First-principles data

SnZnO2 in R3m / MACE-MPA-0 (machine-learned potential) (remark: without LO-TO splitting) / highest Γ-point phonon frequency 471 cm-1
GeSnSe4, sheet / HSE06 (remark: doubtful: the step to a band edge, which was taken from another method's bands, may not hold here) / calculated energy gap 0.89 eV
CePbGa2O6 in R32, -2.25% uniaxial strain along [0001] / PBE / lattice parameter a 5.611 Å / c-axis lattice parameter 13.16 Å / D_calc 8.093 g/cm³ / average distance from each atom to its closest neighbor 2.072 Å / d_min(Ga–first shell) 1.979 Å / longest Ga–X distance (X = first-shell neighbor) 2.045 Å
Ti2SrB2O7 in R32, no. 155 / PBEsol / cell volume per atom 15.6 Å3/atom
AgCo in P-6m2, no. 187 / PBE / net magnetic moment μ 0.90 Bohr magnetons per atom
CoMnS in F-43m, no. 216 / LDA / net magnetic moment μ 1.33 Bohr magnetons per atom
CuY2CsS4 in Cmcm, no. 63 / r2SCAN+rVV10 / cell volume per atom 23.9 Å3/atom
ZrSiC2 in P3m1, +3% uniaxial strain along [1-100] / PET-MAD-S 1.6 (machine-learned potential) / cell volume per atom 13.6 Å3/atom
TaHfN2 in P4/mmm, no. 123 / PET-OMat-S (machine-learned potential) / cell volume per atom 11.2 Å3/atom
HfSi4C3Ge2 in I-4m2, no. 119, -1% uniaxial deformation along [001] / PBEsol / average Poisson strain 0.371 %
chalcopyrite CGSe / CHGNet 0.3.0 (machine-learned potential) / cell volume per atom 22.6 Å3/atom; vs observed: volume = 21.76 Å³/atom (293 K, diffraction)
MoNbN2 in P3m1, no. 156 / MACE-MPA-0 (machine-learned potential) / min. optical phonon freq. at Γ (imag. as negative) 89.61 cm-1
ordered Ge0.75Sn0.25O2 in Immm, no. 71 / rigid-ion Morse (force field) / cell volume per atom 10.0 Å3/atom
α-VSO5 in P4/n, no. 85, FM spin arrangement / PBEsol / net magnetic moment μ 0.14 Bohr magnetons per atom
CaIrO3-type CoNaF3 / PBE / net magnetic moment μ 0.60 Bohr magnetons per atom
Cs2CuF6 in Fm-3m, -4.5% biaxial strain in the (001) plane / PBEsol (remark: doubtful) / strain-induced change in total energy 3.585 meV/atom
rock-salt cadmium monosulfide / PBE / VRH Poisson's ratio 0.293 / longitudinal sound speed in the polycrystalline material 4.549 km s⁻¹ / polycrystalline transverse sound velocity 2.459 km s⁻¹ / elastic-constant Debye temperature T_D 296.8 K; vs observed: CdS (P63mc): Poisson's ratio = 0.364 (isotropic average of measured elastic constants), longitudinal speed of sound = 4.47 km/s; CdS (hexagonal, P63mc): Debye temperature = 215 K; CdS (hexagonal, class 6mm, P63mc): transverse speed of sound = 1800 m/s, or 1.8 km/s (piezoelectrically stiffened shear mode v4D)
ordered Mg0.25Zn0.75O in Pmm2, no. 25, (001) biaxial strain, ε = -1% / PET-OMat-S (machine-learned potential) / strain-induced change in total energy 0.862 meV/atom / average in-plane normal stress (+ tensile, − compressive) -1.130 GPa
iron dichloride in Pnn2, no. 34 / optB88-vdW / cell volume per atom 20.2 Å3/atom; vs observed: FeCl2 (R-3m): volume = 21.91 Å³/atom (diffraction)
hexagonal WC in P-6m2 / PBE+SOC / E_f -0.18 eV per atom; vs observed: formation enthalpy = -9.1 kcal/mol (hexagonal)
AlInCdO4 in R3m, no. 160, (0001) biaxial strain, ε = +1.5% / LDA (remark: doubtful) / direction-averaged hole mass m_h (harmonic mean) 2.934 m₀
B2 MnPt / r2SCAN (remark: not the ground state) / cell volume per atom 15.1 Å3/atom; vs observed: MnPt (P4/mmm): volume = 14.66 Å³/atom (diffraction)
In2NAs in R3m, -3% biaxial strain in the (0001) plane, other dimensions held / r2SCAN (remark: without LO-TO splitting) / highest Γ-point phonon frequency 508 cm-1
ordered ZnTe0.5Se0.5 in P3m1, no. 156 / PW91 / electron band mass 0.08 m₀